{"compound": "tetragonal K2TiSi4O11", "space_group": "I4", "method": "HSE06", "calculated least direct gap [eV]": 5.74}
{"compound": "triclinic BeCO3·H2O", "space_group": "P1", "method": "DD-r2SCANH", "excess of the least direct gap over the band gap by DD-r2SCANH [eV]": 0.34}
{"compound": "monoclinic Zn2(NH2)F3", "space_group": "Cm", "method": "DD-r2SCANH with spin-orbit coupling", "excess of the least direct gap over the band gap by DD-r2SCANH [eV]": 0.06}
{"compound": "orthorhombic thallium(III) oxychloride", "space_group": "Pmmn", "method": "HSE06", "calculated band gap [eV]": 1.86}
{"compound": "monoclinic K2Zn3O4", "space_group": "C2/c", "method": "r²SCAN", "volume [Å³ per atom]": 14.5}
{"compound": "tetragonal NaGa4", "space_group": "I4/mmm", "method": "PBEsol", "rise of the phonon-limited resistivity with temperature at 300 K [% per K]": 0.35}
{"compound": "orthorhombic K2InBrCl2", "space_group": "Immm", "method": "optB86b-vdW", "volume [Å³ per atom]": 32.5}
{"compound": "rhombohedral RbNaB2Cl8", "space_group": "R-3m", "method": "r2SCAN+rVV10", "energy of formation [eV per atom]": -1.55}
{"compound": "orthorhombic YIr", "space_group": "Pnma", "method": "r²SCAN", "calculated band gap [eV]": 0.00}
{"compound": "Cu5Te3Se2", "space_group": "Pmmn", "method": "r2SCAN+rVV10", "density [g/cm³]": 6.73, "energy above competing phases [meV/atom]": 33, "cohesive energy [eV/atom]": 3.44, "states at Fermi level [per eV per atom]": 0.27}
{"compound": "Al2O2(C4O4)", "space_group": "C2/m", "method": "r2SCAN, of the electrons alone, at long wavelengths", "birefringence": 0.386, "refractive index": 1.742}
{"compound": "YVO4", "space_group": "I41/amd", "system": "temperature: 300", "method": "Boltzmann equation in PET-MAD, on a structure that the potential relaxed and DFT didn't", "mean lattice thermal conductivity at 300 K by the Boltzmann equation in a learned potential [W/(m K)]": 9.20, "lattice thermal conductivity in its best direction at 300 K by the Boltzmann equation in a learned potential [W/(m K)]": 12.94, "lattice thermal conductivity in its worst direction at 300 K by the Boltzmann equation in a learned potential [W/(m K)]": 7.33, "ratio of the best direction's lattice thermal conductivity to the worst's at 300 K by the Boltzmann equation in a learned potential": 1.77, "mean lattice thermal conductivity with one isotope of each element at 300 K by the Boltzmann equation in a learned potential [W/(m K)]": 9.22, "mean width of the phonons, as a share of their frequency, at 300 K by the Boltzmann equation in a learned potential [%]": 1.8, "lab value": "thermal conductivity 8.9 W/(m K) (in the basal plane, 295 K, quasi-one-dimensional flash method)"}
{"compound": "cubic CuSeS", "space_group": "P2_13", "method": "r²SCAN", "width of the clear window above the lowest plasmon [eV]": 0.00, "width of the hyperbolic range of photon energy [eV]": 0.00, "chroma C*": 21, "lightness L*": 55, "yellowness b*": -19, "least plasma energy over polarisations [eV]": 3.96}
{"compound": "tetragonal LaIrGe3", "space_group": "I4mm", "method": "r²SCAN", "energy of formation [eV per atom]": -0.77}
{"compound": "orthorhombic gallium orthophosphate", "space_group": "C222_1", "method": "r2SCAN+D4", "energy of formation [eV per atom]": -2.33, "lab value": "GaPO4 (trigonal, P3121): formation enthalpy -1413 kJ/mol, or -2.441 eV/atom"}
{"compound": "hexagonal nickel monosilicide", "space_group": "P-62m", "method": "r²SCAN", "volume [Å³ per atom]": 12.6, "lab value": "NiSi (Pnma): volume 12.15 Å³/atom (diffraction)"}